Calculated properties

HgBaO2 in R-3m was studied in DFT (PBEsol), where its elastic constant C33 equals 140.8 GPa, its elastic constant C44 equals 5.36 GPa, its Poisson's ratio (Hill average) equals 0.393, its longitudinal speed of sound in a polycrystal equals 3.228 km/s, its transverse speed of sound in a polycrystal equals 1.355 km/s and its elastic Debye temperature equals 159.5 K.
dolomite MgCaC2O6 (at 12 GPa) was studied in DFT (PBEsol), where its elastic constant C33 equals 156.2 GPa, its elastic constant C44 equals 55.87 GPa, its Poisson's ratio (Hill average) equals 0.339, its longitudinal speed of sound in a polycrystal equals 8.351 km/s, its transverse speed of sound in a polycrystal equals 4.118 km/s and its elastic Debye temperature equals 648.1 K. Measurements on MgCaC2O6 (R-3) at ambient pressure find a Debye temperature of 602.5 K (single crystal, 298 K, from elastic constants, Hill average from single-crystal elastic constants, ultrasonic pulse). Measurements on MgCaC2O6 (dolomite, R-3) at ambient pressure find a C33 of 113 GPa (298 K), a C44 of 39.8 GPa, a Poisson's ratio of 0.295 and a longitudinal speed of sound of 6.93 km/s (isotropic polycrystalline average). Measurements on MgCaC2O6 (trigonal, R-3) at ambient pressure find a transverse speed of sound of 3.994 km/s (298 K, Hill average of single-crystal stiffnesses, ultrasonic pulse).
Within r2SCAN meta-GGA, RuWTa2 in P4/mmm is found to have an elastic constant C33 of 459.2 GPa, an elastic constant C44 of 93.81 GPa, a Drude plasma energy (mean over directions) of 4.129 eV, a Drude plasma energy (in the basal plane) of 4.185 eV, a Drude plasma energy (along c) of 4.016 eV and a resistivity times mean free path, ρλ (mean over directions) of 18.37 10⁻¹⁶ Ω m².
Within PBE+D3(BJ), 2H-SnS2 ((0001) in-plane biaxial strain of +0.5%) is found to have an elastic constant C33 of 30.32 GPa, an elastic constant C44 of 11.88 GPa, an energy relative to the unstrained cell of 0.414 meV/atom, a mean in-plane stress, positive in tension of 0.708 GPa and a Poisson's ratio (Hill average) of 0.232. In the lab, unstrained SnS2 (2H (also labelled 1T), trigonal berndtite, P-3m1) shows a C33 of 39 GPa (single crystal, 295 K, rho*v_L^2 from time-domain Brillouin scattering velocity).
Within DFT (PBEsol), GaBAsSb in R3m (+1.6% biaxial strain in the (0001) plane) is found to have an elastic constant C33 of 180.7 GPa, an elastic constant C44 of 48.88 GPa, an energy relative to the unstrained cell of 5.640 meV/atom, a mean in-plane stress, positive in tension of 2.928 GPa, a Poisson's ratio (Hill average) of 0.197 and a longitudinal speed of sound in a polycrystal of 5.181 km/s.
BiNaS2 in R-3m was studied in DFT (PBEsol), where its elastic constant C33 equals 59.61 GPa, its elastic constant C44 equals 25.27 GPa, its Poisson's ratio (Hill average) equals 0.250, its longitudinal speed of sound in a polycrystal equals 3.877 km/s, its transverse speed of sound in a polycrystal equals 2.238 km/s and its elastic Debye temperature equals 258.4 K.
Within DFT (PBEsol), TaHf2C3 in P-3m1 is found to have an elastic constant C33 of 540.0 GPa, an elastic constant C44 of 233.7 GPa, a Poisson's ratio (Hill average) of 0.200, a longitudinal speed of sound in a polycrystal of 6.496 km/s, a transverse speed of sound in a polycrystal of 3.979 km/s and an elastic Debye temperature of 575.3 K.
hcp Y in P6_3/mmc was studied in DFT (PBE), where its elastic constant C33 equals 80.14 GPa, its elastic constant C44 equals 24.62 GPa, its Poisson's ratio (Hill average) equals 0.245, its longitudinal speed of sound in a polycrystal equals 4.126 km/s, its transverse speed of sound in a polycrystal equals 2.397 km/s and its elastic Debye temperature equals 246.7 K. Experimentally, it has a C33 of 76.9 GPa (hcp, single crystal, 300 K), a C44 of 24 GPa, a Poisson's ratio of 0.243 (α), a longitudinal speed of sound of 4280 m/s (α), a transverse speed of sound of 2.38 km/s (293 K) and a Debye temperature of 244.4 K (α, calorimetric, value at 0 K).
Within DFT (PBEsol), HfGeO4 in I4_1/a is found to have an elastic constant C33 of 348.9 GPa, an elastic constant C44 of 80.82 GPa, a Poisson's ratio (Hill average) of 0.315, a longitudinal speed of sound in a polycrystal of 6.567 km/s, a transverse speed of sound in a polycrystal of 3.412 km/s and an elastic Debye temperature of 524.2 K.
Al3CuPt in P3m1 was studied in DFT (PBEsol), where its elastic constant C33 equals 310.7 GPa, its elastic constant C44 equals 73.33 GPa, its Drude plasma energy (mean over directions) equals 5.378 eV, its Drude plasma energy (in the basal plane) equals 5.635 eV, its Drude plasma energy (along c) equals 4.824 eV and its resistivity times mean free path, ρλ (mean over directions) equals 16.17 10⁻¹⁶ Ω m².
AlSc2C2 in I4/mmm was studied in DFT (PBEsol), where its elastic constant C33 equals 332.7 GPa, its elastic constant C44 equals 82.56 GPa, its Drude plasma energy (mean over directions) equals 4.623 eV, its Drude plasma energy (in the basal plane) equals 4.730 eV, its Drude plasma energy (along c) equals 4.402 eV and its resistivity times mean free path, ρλ (mean over directions) equals 11.23 10⁻¹⁶ Ω m².
Within DFT (PBEsol), GaBP2 in P-4m2 is found to have an elastic constant C33 of 223.3 GPa, an elastic constant C44 of 91.25 GPa, a Poisson's ratio (Hill average) of 0.220, a Vickers hardness (empirical estimate) of 12.24 GPa, a longitudinal speed of sound in a polycrystal of 7.685 km/s and a transverse speed of sound in a polycrystal of 4.604 km/s.
Within DFT (PBEsol), LaNi2B2C in I4/mmm is found to have an elastic constant C33 of 255.9 GPa, an elastic constant C44 of 55.82 GPa, a Poisson's ratio (Hill average) of 0.328, a longitudinal speed of sound in a polycrystal of 6.250 km/s, a transverse speed of sound in a polycrystal of 3.165 km/s and an elastic Debye temperature of 469.6 K. In experiments on it, the Debye temperature is 495 K (calorimetric, specific heat).
Within DFT (PBEsol), Al2ScN3 in I-4m2 is found to have an elastic constant C33 of 244.4 GPa, an elastic constant C44 of 78.92 GPa, a Poisson's ratio (Hill average) of 0.328, a longitudinal speed of sound in a polycrystal of 9.020 km/s, a transverse speed of sound in a polycrystal of 4.563 km/s and an elastic Debye temperature of 671.5 K.
Within DFT (PBEsol), Cd2SeTe in R3m is found to have an elastic constant C33 of 74.01 GPa, an elastic constant C44 of 12.49 GPa, a Poisson's ratio (Hill average) of 0.357, a longitudinal speed of sound in a polycrystal of 3.374 km/s, a transverse speed of sound in a polycrystal of 1.592 km/s and an elastic Debye temperature of 169.5 K.
TlRbO2 in R-3m was studied in DFT (PBEsol), where its elastic constant C33 equals 133.4 GPa, its elastic constant C44 equals 29.50 GPa, its Poisson's ratio (Hill average) equals 0.337, its longitudinal speed of sound in a polycrystal equals 3.865 km/s, its transverse speed of sound in a polycrystal equals 1.918 km/s and its elastic Debye temperature equals 251.2 K.